DFT results

crystal; symmetry; case; method; remark; result; experimental value
rhombohedral ScAs₂S₂; R-3m, No. 166; -; rev-vdW-DF2; -; net magnetic moment μ 0.00 Bohr magnetons per atom; -
tetragonal WTa₂Si₆(110) slab; I4/mmm, No. 139; -; r²SCAN+rVV10; -; vacuum work function 4.18 eV; -
Mg3H4O; P-3m1; -; r²SCAN+rVV10; -; bulk elastic modulus 35 GPa; -
monoclinic RuCuSe₄; P2₁/c, No. 14; -; DFT (r2SCAN); -; ΔH_f -0.32 eV/atom; -
triclinic Au₂Sb₂TeSe(110) slab; P-1, No. 2; -; r²SCAN+rVV10; -; surface energy σ 0.42 J/m²; -
CsVN2; C2/c; (010) surface; DFT (r2SCAN); -; ionisation energy 3.50 eV; -
triclinic VTl₅O₅; P1, No. 1; no spin; r²SCAN+rVV10; -; "modulus of rigidity (G) 9.2 GPa; Young's modulus E 25 GPa"; -
trigonal OsLa₄CI₂; P-3m1, No. 164; spin-orbit: if heavy; Eliashberg theory (on r²SCAN's linear response, with PBEsol's spin-orbit correction); -; "T_c from the isotropic Eliashberg equations using r2SCAN with any SOC correction applied 1.6 K; r2SCAN superconducting critical temperature from the anisotropic Eliashberg equations with any spin–orbit coupling (SOC) correction applied 1.9 K; EPC constant λ (r2SCAN, SOC-corrected where applicable) 0.59; ω_log (r2SCAN, with any SOC correction) 10.5 meV; Sommerfeld constant from r2SCAN with any spin-orbit coupling correction included 13.57 mJ/(mol K²); defect-free London length λ_L calculated with r2SCAN, including the spin-orbit correction if any 96 nm"; -
cubic iridium monoboride; F-43m, No. 216; -; r²SCAN with independent particles and G0W0's gap, at long wavelengths; -; "independent-particle birefringence Δn in the long-wavelength limit 0.000; n(0) (IPA) 7.14"; -
monoclinic Ni₅GeO₈; C2/m, No. 12; -; r²SCAN+U; -; density 5.85 g/cm³; -
beta-V2O5; P21/m; -; hybrid DFT (HSE06); -; calculated bandgap energy 2.89 eV; V2O5 (Pmmn): band gap 2.23 eV
monoclinic Cu₄Tl₃KO₄; Cm, No. 8; temperature: 300, bands: hse06, doping: 19; Boltzmann transport at a constant relaxation time (r²SCAN's bands fitted to HSE06's, with spin-orbit coupling); -; "Seebeck coefficient at 300 K and an electron concentration of 10¹⁹ cm⁻³ in the constant relaxation time approximation -222 μV/K; transport effective mass at an electron density of 10¹⁹ cm⁻³ and 300 K 0.52 m_e; n-type complexity factor N_v*K* at 300 K and n = 10¹⁹ cm⁻³ 1.0; n-type PF_max (300 K, τ = 10 fs) 3.1 μW/(cm K²); n-type PF_max (best axis, 300 K, τ = 10 fs) 4.2 μW/(cm K²); best-to-worst-axis S²σ ratio at 300 K, at the electron concentration that maximises the best-axis S²σ 2.0"; -
tetragonal LaBaSbTe; P4/mmm, No. 123; temperature: 300; Boltzmann equation in PET-MAD, on a structure that the potential relaxed and DFT didn't; -; "MLIP-BTE ⟨κ_lat⟩ at 300 K 4.77 W m⁻¹ K⁻¹; κ_L along the highest-κ_L direction (BTE, MLIP, 300 K) 5.29 W m⁻¹ K⁻¹; smallest principal value of the MLIP-based BTE lattice thermal conductivity tensor at 300 K 3.73 W m⁻¹ K⁻¹; κ_ph anisotropy ratio (max/min, 300 K, MLFF + BTE) 1.42; average lattice thermal conductivity without isotope scattering at 300 K from the Boltzmann transport equation with a machine-learned interatomic potential 4.81 W m⁻¹ K⁻¹; average fractional linewidth Γ/ω at T = 300 K from the phonon BTE with an ML potential 2.60 %"; -
ZrCuSiAs-type MnLaAsO; P4/nmm, No. 129; -; hybrid DFT (HSE06); -; calculated bandgap energy 1.74 eV; band gap 1.07 eV (tetragonal, ceramic, DC resistivity)
monoclinic Al₆Ga₂Sc₃Ge; C2/m, No. 12; -; phonons alone in r²SCAN, at 300 K; -; electron MFP at 300 K from r²SCAN 10.5 nm; -
hexagonal Bi₃LuPbSi₃O₁₃; P6₃, No. 173; -; DFT (r2SCAN); -; calculated bandgap energy 4.24 eV; -
CuI; P4/nmm; -; optB86b-vdW; -; ΔH_f -0.11 eV/atom; CuI (F-43m): formation enthalpy -67.8 kJ/mol, or -0.351 eV/atom (298.15 K)
orthorhombic BeCu₂SiSe₄; Pmn2₁, No. 31; -; hybrid DFT (HSE06); -; calculated direct band gap 1.92 eV; -
Ca4AuTe3; Pm-3m; -; DFT (r2SCAN); -; "current spin polarization (I_maj − I_min)/(I_maj + I_min) 89 %; smallest unscreened plasma frequency for any polarisation direction 1.76 eV; maximum directional plasma frequency ω_p,max 1.76 eV; ρλ product 53.1 10⁻¹⁶ Ω m²; resistivity–mean free path product along the most favorable axis 53.1 10⁻¹⁶ Ω m²; resistivity times electron mean free path along the axis where the product is largest 53.1 10⁻¹⁶ Ω m²"; -
tetragonal Zn₂GeP₂Te(101) slab; I-4m2, No. 119; -; r²SCAN+rVV10; may be polar; surface energy σ 0.77 J/m²; -
orthorhombic CuNa₄O₃; Immm, No. 71; -; an independent-particle absorption spectrum (r²SCAN+U); -; photovoltaic efficiency limit for an absorber thickness of 100 nm 11.3 %; -
orthorhombic FeTeSe(011) slab; Pmn2₁, No. 31; no spin; r²SCAN+rVV10; may be polar; surface energy σ 1.28 J/m²; -
monoclinic Zn₂CdTe₃; Cc, No. 9; -; DFT (r2SCAN); -; ΔH_f -0.56 eV/atom; -
Ag5NiCo3MnO10; C2; -; r²SCAN+U; -; average volume per atom 11.2 Å^3/atom; -
YGaC; C2/m; no spin; vdW-DF-cx; -; ΔH_f -0.44 eV/atom; -
cubic LaSr₃O₄; Pm-3m, No. 221; wavelength: 555, thickness: 200; DFT-PBEsol; -; "colour coordinate a* -4; b* component in CIE L*a*b* color space 13; CIELAB chroma C*_ab 14; solar absorption efficiency of a flat surface 57 %; luminous transmittance in daylight (200 nm film) 11 %; hyperbolic bandwidth 0.00 eV"; -
rhombohedral IrRhSe₃; R-3, No. 148; no spin; r²SCAN+rVV10; -; average volume per atom 18.9 Å^3/atom; -
rhombohedral AlBPN; R3m, No. 160; -; hybrid DFT (HSE06); -; average volume per atom 11.4 Å^3/atom; -
Cu4TeS3; I-42m; -; r²SCAN+rVV10; -; calculated bandgap energy 0.00 eV; -
Cs2CdGeSe4; Pca21; -; r²SCAN+rVV10; -; ΔH_f -0.96 eV/atom; -
HgIn4P4S; R3m; -; hybrid DFT (HSE06); -; calculated direct band gap 1.17 eV; -
orthorhombic chromium dioxide; Pbcn, No. 60; -; r²SCAN+U; -; "density 4.94 g/cm³; ΔE vs. competing phases 23 meV/atom; DOS at the Fermi level 0.19 per eV per atom"; CrO2 (tetragonal, P42/mnm): density 4.89 g/cm³ (298 K)